DFT results

PdTeSe [P3m1]; PET-OMAD-S (machine-learned potential); ΔEf -0.33 eV/atom
AlGaS3 [R3c, No. 161]; PET-OMat-S (machine-learned potential); ΔEf -0.75 eV/atom
Sc2NiAl3 [P-3m1, No. 164]; DFT-PBEsol; ΔEf -0.39 eV/atom
ZrPI [P3m1, No. 156], ultrathin sheet, number of layers: 1; r2SCAN+rVV10; ΔEf -1.01 eV/atom
Re2N [P63/mmc, No. 194]; DFT-PBE (remark: doubtful: it includes the strain energy of another functional's geometry); ΔEf -0.04 eV/atom; vs measured: Re2N (phase not stated): formation enthalpy 4.1 kJ/mol (298 K)
In2GaSb3 [P3m1]; PBE+D3(BJ) (remark: doubtful: it includes the strain energy of another functional's geometry); ΔEf -0.04 eV/atom
Li4PCl [R-3m, No. 166]; DFT-PBEsol; ΔEf -0.97 eV/atom
TaMo2SnSe6S2 [P-6m2, No. 187]; DFT-PBE (remark: doubtful: it includes the strain energy of another functional's geometry); ΔEf -0.50 eV/atom
Ta3VO10 [Pm]; DFT-PBE; ΔEf -2.70 eV/atom
ZnCdHg8S10 [C222]; DFT-PBE; ΔEf -0.24 eV/atom
Sn2TeS2Se [Cm, No. 8]; DFT-r2SCAN (remark: doubtful: it includes the strain energy of another functional's geometry); ΔEf -0.35 eV/atom
HfZrS2O2 [Cmmm, No. 65]; SevenNet-0 (machine-learned potential); ΔEf -2.38 eV/atom
VNbO4 [I41md, No. 109]; DFT-PBEsol; ΔEf -2.59 eV/atom
rhombohedral K2Sn2O3; MACE-MPA-0+D3(BJ) (machine-learned potential); ΔEf -1.63 eV/atom
IrCuAl4 [I422, No. 97]; DFT-PBE; ΔEf -0.43 eV/atom
Ge2SiC [P3m1, No. 156]; DFT-r2SCAN (remark: doubtful: it includes the strain energy of another functional's geometry); ΔEf 0.45 eV/atom
β-Nb2N; optB88-vdW; ΔEf -1.17 eV/atom; vs measured: formation enthalpy -255.6 kJ/mol (298.15 K, combustion bomb calorimetry)
Mg6SbPAs2 [Fmm2]; PET-OMat-S (machine-learned potential); ΔEf -0.51 eV/atom
Sn2Pt2S7Se [Cm, No. 8]; PBE+D3(BJ); ΔEf -0.49 eV/atom
In3AsP2 [P4mm, No. 99]; PET-OMAD-S (machine-learned potential); ΔEf -0.03 eV/atom
In2Ga2SSe3 [P3m1]; r2SCAN+D3(BJ)-ATM; ΔEf -0.66 eV/atom
Ta3WMo2 [Amm2, No. 38]; DFT-PBEsol; ΔEf -0.09 eV/atom
Sb2STe2 [R3m, No. 160]; PET-OMAD-S+D3(BJ) (machine-learned potential); ΔEf -0.17 eV/atom
Ba3Zr2Nb2O12 [R-3m]; DFT-PBE (remark: doubtful: it includes the strain energy of another functional's geometry); ΔEf -3.00 eV/atom
CdHgSe2 [P3m1, No. 156]; DFT-PBE; ΔEf -0.40 eV/atom
HfZrTi2O8 [Pm, No. 6]; DFT-PBE (remark: doubtful: it includes the strain energy of another functional's geometry); ΔEf -3.15 eV/atom
LaTh3Zn2 [Fmm2, No. 42]; DFT-PBEsol; ΔEf -0.12 eV/atom
CuSnAs2 [I-42d, No. 122]; rev-vdW-DF2 (remark: doubtful: it includes the strain energy of another functional's geometry); ΔEf 0.02 eV/atom
HfSnO4 [P-421m, No. 113]; DFT-PBEsol (remark: doubtful: it includes the strain energy of another functional's geometry); ΔEf -2.69 eV/atom
GeSi5 [I-4m2]; DFT-PBEsol; ΔEf 0.01 eV/atom
MgZnSi2N4 [Pc, No. 7]; PBEsol+D3 (remark: doubtful: it includes the strain energy of another functional's geometry); ΔEf -1.14 eV/atom
Mn2IrCoGe2 [P-6m2, No. 187]; DFT-PBEsol; ΔEf -0.17 eV/atom